Simulation summary

Formula; Space group; Case; Theory; Remark; Result; expt.
cubic BaZrO3; Pm-3m; +2.4% uniaxial strain along [111], other dimensions held; GW (G0W0@PBEsol); -; computed lowest direct bandgap 4.852 eV; unstrained BaZrO3 (cubic perovskite, Pm-3m): smallest direct gap 4.89 eV (UV-visible transmittance)
ordered Cd₀.₅Hg₀.₅Te; #115; biaxially strained by +2% in the (100) plane; PBEsol; -; cell volume per atom 35.2 Å^3/atom; -
Hg2SSe; P3m1; -2.4% biaxial strain in the (0001) plane; B3PW91; -; computed lowest direct bandgap 0.416 eV; -
HgLi₄GeO₄; #12; pressurized to 3 GPa; PBEsol; -; "maximum first-shell Hg–neighbour separation r_max 1.999 Å; relative volume change -3.886 %"; -
CoPd3GeSi3; Pm; +1% biaxial strain in the (001) plane; PET-MAD-S 1.6 (machine-learned potential); -; "strain energy per atom 1.994 meV/atom; mean in-plane normal stress in the tension-positive convention 2.223 GPa"; -
FeMo; #67; -; r2SCAN; -; "near-Fermi-level density of states (DOS, window half-width ≈ 0.2 eV) 0.647 states/eV per atom; electron spin polarization in an energy window around E_F -0.25 %; largest on-site spin moment 2.845 μ_B"; -
CoRu; #166; -; PBE; -; net spin moment 0.00 Bohr magnetons per atom; -
Cr₃Na₃GeO₈; #10; -2% [010] uniaxial strain; PBEsol; -; "cell length a 5.037 Å; lattice constant b 5.775 Å; length of lattice vector c 5.712 Å; crystallographic density D_x 4.464 g/cm^3; average nearest-neighbor distance 2.021 Å; shortest Cr–X distance (X in the first shell) 1.974 Å"; -
MnRh3B2C2; P-6m2; +1.2% uniaxial strain along [0001]; PBE; -; near-Fermi-level density of states (DOS, window half-width ≈ 0.2 eV) 0.285 states/eV per atom; -
CuPt-ordered In₀.₅Ga₀.₅Sb; -; biaxially strained by +1.2% in the (0001) plane; PBE; -; relative change in the (0001) interplanar spacing -0.661 %; -
NiPdSi₂; #31; -; PBEsol; -; cell volume per atom 13.3 Å^3/atom; -
ScAgOSe; #25; -; LDA; -; "near-Fermi-level density of states (DOS, window half-width ≈ 0.2 eV) 0.221 states/eV per atom; ⟨v_F⟩ 6.886 10⁵ m/s"; -
zinc-blende BP; -; -; rev-vdW-DF2; -; computed lowest direct bandgap 3.450 eV; BP (F-43m): smallest direct gap 4.25 eV (film, photo- and electroreflectance)
Ga₃InN₃As; #156; -; PET-OMAD-S (machine-learned potential); -; cell volume per atom 14.9 Å^3/atom; -
CoHfSi₄; #38; -; PBE; -; cell volume per atom 14.2 Å^3/atom; -
TaGaSe₄; #65; -; PBEsol; -; computed energy band gap 0.00 eV; -
Si5Sn; R32; -; PBEsol; -; bulk modulus B 85 GPa; -
Zn₃SSe₂; #156; +1% [11̄00] uniaxial strain; GLLB-SC; -; harmonic mean of the directional hole effective masses 0.317 m_0; -
SnPbSTe; #12; -1% [010] uniaxial strain; PET-MAD-S 1.6 (machine-learned potential); -; "strain energy per atom 0.429 meV/atom; uniaxial stress (tension positive) -0.462 GPa"; -
Cs₂S₃; #36; -; PBE; doubtful: it includes the strain energy of another functional's geometry; formation energy from the elements -0.81 eV atom⁻¹; -
c-ZrO₂; -; -; PBE; doubtful; elastic stiffness constant C11 519.9 GPa; C11 410 GPa (cubic, single crystal)
PtSnS₂Se₂; #6; -; optB86b-vdW; -; harmonic mean of the directional hole effective masses 0.366 m_0; -
Al₅Zn₃; #10; -; PBEsol; -; cell volume per atom 15.6 Å^3/atom; -
ordered WS₀.₅Se₁.₅; -; 2D sheet; PBE; doubtful; ionization energy 5.07 eV; -
NiCsI₃; #194; -; LDA; -; net spin moment 0.00 Bohr magnetons per atom; -
ZrAl₄C₄; #164; +4.5% shear deformation between [112̄0] and [0001]; r2SCAN; -; "near-Fermi-level density of states (DOS, window half-width ≈ 0.4 eV) 0.103 states/eV per atom; strain energy per atom 9.269 meV/atom; τ 5.635 GPa"; -
Ni₂RuTa; #123; -; RPBE; -; cell volume per atom 13.5 Å^3/atom; -
ordered Zr₀.₅Ti₀.₅Pb; #51; +3% uniaxial deformation along [100], cell otherwise fixed; PBE; -; near-Fermi-level density of states (DOS, window half-width ≈ 0.2 eV) 0.556 states/eV per atom; -
Ti₃NbO₈; #10; biaxially strained by -0.5% in the (010) plane; SevenNet-l3i5 (machine-learned potential); -; "strain energy per atom 0.561 meV/atom; mean in-plane normal stress in the tension-positive convention -1.630 GPa"; -
ordered GaTe₀.₇₅Se₀.₂₅; #156; biaxially strained by +2.25% in the (0001) plane; HSE06@PBE; doubtful: the gap is so narrow that the bands may be crossed or inverted; computed energy band gap 0.05 eV; -
CuCo5S8; F-43m; -; PET-OMat-S (machine-learned potential); -; cell volume per atom 14.8 Å^3/atom; -
GaK₂BO₄; #216; pressurized to 7.5 GPa; PET-OMAD-S (machine-learned potential); -; cell volume per atom 12.8 Å^3/atom; -